Simulation summary

spinel Mg2SiO4 | PBE+D3(BJ) | calculated band gap: 5.08 eV [experiment: Mg2SiO4 (forsterite, Pnma): band gap = 8.4 eV (single crystal)]
chalcopyrite MgSiP2 (I-42d), [001] axis strained by +1.6%, remaining dimensions unchanged | HSE06@PBE | calculated band gap: 2.03 eV [experiment: unstrained MgSiP2 (chalcopyrite, I-42d): band gap = 2.34 eV (UV-vis-NIR transmittance)]
B-Ta2O5 (C2/c) | DFT (r2SCAN) | calculated band gap: 3.60 eV [experiment: Ta2O5 (phase not stated): band gap = 4.2 eV (300 K)]
TaNb2N3 (C2/m), pressurized to 7.5 GPa | DFT (LDA) | calculated band gap: 0.00 eV
Tl3AsS3 (R3m), (11-20) biaxial strain, ε = +2% | GW (G0W0 from PBE) | calculated band gap: 1.46 eV
NaMgHBr2 (Pmmm), pressurized to 2 GPa | HSE06@PBE | calculated band gap: 4.94 eV
Cs3TaO8 (I-42m), (110) biaxial strain, ε = -1.5% | DFT (PBEsol) | calculated band gap: 3.10 eV
Mg3ZnO4 (Pm-3m), [001], [110] shear strain component = +2.4% | GW (G0W0 from PBE) | calculated band gap: 4.23 eV
CsCaBr3 (P63/mmc) | HSE06@PBE | calculated band gap: 5.64 eV
WVSeTe3 (P3m1), (0001) biaxial strain, ε = +2.4% | rev-vdW-DF2 | calculated band gap: 0.00 eV
Ga3AlP4 (Amm2), pressurized to 3 GPa | DFT (LDA) | calculated band gap: 1.38 eV
KAu3S2 (C2/m) | HSE06@PBE | calculated band gap: 1.97 eV
C (Fd-3m) | hybrid DFT (HSE06) | calculated band gap: 5.28 eV [experiment: band gap = 5.48 eV (diamond, 0 K)]
Ga5AlN6 (Cm), (001) biaxial strain, ε = +1.6% | HSE06@PBE | calculated band gap: 3.33 eV
SiSSe (P3m1) | LDA (VWN) | calculated band gap: 0.49 eV
InAl2P3 (Pmm2), (010) biaxial strain, ε = -3.6% | PBE+D3(BJ) | calculated band gap: 1.01 eV